First-principles data

Within HSE06, Ca₄GdO₄N (I4/m, tetragonal) is found to have a calculated E_g (direct) of 2.39 eV and a calculated E_gap with SO coupling of 2.39 eV.
Within r²SCAN, the (112) facet of V₂W₂IrPt₃ (I4̄m2, tetragonal) is found to have an E_vac − E_F of 4.69 eV.
SrPdAs (P63/mmc) was studied in r²SCAN+rVV10, where its cell volume per atom equals 23.4 Å^3/atom.
Within r²SCAN, Sc2CSe (P63/mmc) is found to have a modulus of elasticity in shear of 89 GPa and a modulus of elasticity in tension of 215 GPa.
Within HSE06, cubic zirconium tungstate (P2₁3, cubic) is found to have a calculated E_g of 5.20 eV. When ZrW2O8 (P213) is measured, the band gap is 4.0 eV.
Within r²SCAN, La₅N₄H (C2/m, monoclinic) is found to have a cell volume per atom of 18.5 Å^3/atom.
Within r²SCAN, HfTi₂CN₂ (P3m1, trigonal) is found to have a crystallographic density D_x of 8.30 g cm⁻³, a decomposition energy (negative if stable) of 63 meV atom⁻¹, a cohesive energy per atom of 7.12 eV/atom and a density of states at the Fermi energy of 0.37 per eV per atom.
Na2W3S4 (R-3) was studied in HSE06, where its calculated E_g equals 2.32 eV.
Substitutional P on the S site in K₂Y₄Sn₂S₁₁ (P4/ncc, tetragonal) was studied in r²SCAN+rVV10, against HSE06's band edges, where its distance of the deepest charge transition level from the closer band edge equals 1.06 eV, its depth of the donor charge transition level from the CBM equals 1.32 eV and its dopant acceptor level above the VBM equals 1.66 eV.
A neutral Se vacancy in Li₃CdAsSe (R3̄m, rhombohedral) (selenium chemical potential at its upper limit) was studied in r²SCAN+rVV10, where its defect formation energy equals 5.02 eV.
Ni6RhCu (Fm-3m) was studied in r²SCAN, where its magnetic moment per atom equals 0.63 μ_B/atom.
Within r²SCAN, NiHf₃S₆ (R3, rhombohedral) is found to have a modulus of elasticity in shear of 41 GPa and a modulus of elasticity in tension of 101 GPa.
Within r²SCAN, the (112̄0) facet of Zr₅InBi₃ (P6₃/mcm, hexagonal) is found to have an E_surf of 1.09 J/m².
Within r²SCAN+U+rVV10, the (101) facet of copper orthoborate (P1̄, triclinic) (remark: perhaps lowered by a distortion) is found to have an E_surf of 0.80 J/m².
Ru₄AlGe₃ (Pmmm, orthorhombic) was studied in r²SCAN, where its modulus of elasticity in shear equals 77 GPa and its modulus of elasticity in tension equals 208 GPa.
Within r²SCAN+U, Ba2CoSbO6 (Amm2) is found to have a magnetic moment per atom of 0.00 μ_B/atom.